First-principles data

Within PET-OMat-S (machine-learned potential), Li5Zr2 in R-3m is found to have a lowest optical phonon frequency at Γ (imaginary shown as negative) of 84.53 cm^-1.

rock salt barium sulfide in Fm-3m was studied in PBEsol, where its electron effective mass equals 0.41 m_0.

Within PBEsol, rock-salt MgSe in Fm-3m (+3.6% shear strain between [110] and [001]) is found to have a ⟨dNN⟩ of 2.725 Å, a minimum first-shell distance around Se of 2.725 Å and a longest Se–neighbour distance in the first coordination sphere of 2.725 Å.

Within PBE, diplatinum silicide in I4/mmm ((001)-plane biaxial strain: -1%) is found to have a mean atomic volume of 15.8 Å³ per atom. As measured, unstrained Pt2Si (I4/mmm) has a volume of 15.49 Å³/atom (diffraction).